Simulation summary

Fe₃GaZr₂ in R3̄m, #166 | PBE | formation energy from the elements -0.37 eV/atom
Cu₂F₆Ni in P2₁/c, #14 | r²SCANh | magnetization M 0.00 μB/atom
BNbO₄ in I4₁/a, #88 | PBE | magnetization M 0.00 μB/atom
A15 SbV₃ | r2SCAN | density 7.73 g/cc | signed distance to the hull of all other phases (positive above) -70 meV atom⁻¹ | cohesive energy (E_coh) 4.42 eV/atom | DOS at EF 0.42 per eV per atom
Al₅SiTi₂ in P4̄m2, #115 | r2SCAN | magnetization M 0.00 μB/atom
PdH in F-43m | r2SCAN | formation energy from the elements -0.11 eV/atom
BiCs₃F₆ in Pm3̄n, #223 | r2SCAN | atomic volume 30.0 A^3/atom
CdCl₆InRb₃ in R3̄c, #167 | G₀W₀@r²SCAN, before the exciton | theoretical G₀W₀ quasiparticle gap (excitonic effects neglected) 5.77 eV
ludwigite-type BCo₂NiO₅ | r²SCAN+U | highest magnetic moment on any atom 2.54 μ_B | magnetic polarization J 0.43 T | energetic preference for ferromagnetism over the lowest-lying alternative ordering -13 meV per magnetic atom
CaCo₂KN₂ in P4̄m2, #115 | r2SCAN | density 3.70 g/cc | signed distance to the hull of all other phases (positive above) 79 meV atom⁻¹ | cohesive energy (E_coh) 3.99 eV/atom | DOS at EF 0.39 per eV per atom
Cs2CuSb in Cmcm | r2SCAN | formation energy from the elements -0.41 eV/atom
SrAl2O4 in P6322 | HSE06 | theoretical direct gap Eg^dir 5.37 eV [lab value: SrAl2O4 (P21): band gap = 6.5 eV]
BrIPb in Pnma, #62 | G₀W₀@r²SCAN (with r²SCAN's spin-orbit coupling added) | theoretical lowest direct energy gap at the G0W0 level including spin–orbit interaction 3.30 eV | smallest vertical gap minus band gap by single-shot GW including spin-orbit effects 0.13 eV
Cl₆Cs₂HgPd in Fm3̄m, #225 | r2SCAN | formation energy from the elements -1.38 eV/atom
AsMg₃Sb in Pnma, #62 | r²SCAN+rVV10 | density 3.41 g/cc | signed distance to the hull of all other phases (positive above) 15 meV atom⁻¹ | cohesive energy (E_coh) 2.88 eV/atom
AgSe₄Tl₂V in Fddd, #70 | HSE06 | theoretical direct gap Eg^dir 1.74 eV